DFT-PBEsol run on Hf2CuIr [Fm-3m] finished: DOS near E_F (about ±0.2 eV) = 0.697 states/eV per atom, Hill-averaged shear modulus G_H = 49.16 GPa, modulus of elasticity (Hill average) = 135.4 GPa, C11 = 231.2 GPa, C12 = 160.5 GPa, C44 = 61.31 GPa
HISS+SOC run on cubic Cu4AuCa [F-43m, No. 216] finished: DOS near E_F (about ±0.2 eV) = 0.331 states/eV per atom
DFT-PBEsol run on monoclinic Zn3LaGe [Cm, No. 8], in the LaAu3Ge lattice finished: DOS near E_F (about ±0.2 eV) = 0.549 states/eV per atom, orientationally averaged unscreened plasma frequency = 4.193 eV, direction-averaged ρλ = 15.40 10⁻¹⁶ Ω m²
vdW-DF2 run on WMoN [P4/nmm], on the lattice of VMoN finished: DOS near E_F (about ±0.2 eV) = 0.528 states/eV per atom
revTPSS run on tetragonal Ga2Ni2La [I4/mmm, No. 139], in the LaAg2Ga2 lattice finished: DOS near E_F (about ±0.2 eV) = 0.825 states/eV per atom
r2SCAN+SOC run on monoclinic RhIr5Si4 [C2/m, No. 12], (001) in-plane biaxial strain of +3.6% finished: DOS near E_F (about ±0.2 eV) = 0.228 states/eV per atom
DFT-PBEsol run on hcp Ti finished: DOS near E_F (about ±0.2 eV) = 1.129 states/eV per atom, average electron speed at the Fermi level = 2.692 10⁵ m/s, orientationally averaged unscreened plasma frequency = 3.954 eV, in-plane Drude plasma frequency = 3.919 eV, c-axis Drude plasma frequency = 4.023 eV, direction-averaged ρλ = 11.27 10⁻¹⁶ Ω m²; vs expt.: plasma energy 2.52 eV (Drude fit by eye to infrared optical constants)
DFT-r2SCAN run on rhombohedral GaRuSr2 [R3m, No. 160] finished: DOS near E_F (about ±0.2 eV) = 0.777 states/eV per atom, average electron speed at the Fermi level = 3.946 10⁵ m/s
WC run on tetragonal ScLaSb [I4/mmm, No. 139] finished: DOS near E_F (about ±0.2 eV) = 1.520 states/eV per atom
DFT-HSE06 run on cubic Ba3GeN [Pm-3m, No. 221] finished: DOS near E_F (about ±0.2 eV) = 1.258 states/eV per atom
DFT (LDA) run on cubic IrRuTiMg [F-43m, No. 216] finished: DOS near E_F (about ±0.2 eV) = 0.708 states/eV per atom, average electron speed at the Fermi level = 4.407 10⁵ m/s
HISS run on orthorhombic GaB4N4Sb [Imm2, No. 44] finished: DOS near E_F (about ±0.2 eV) = 0.094 states/eV per atom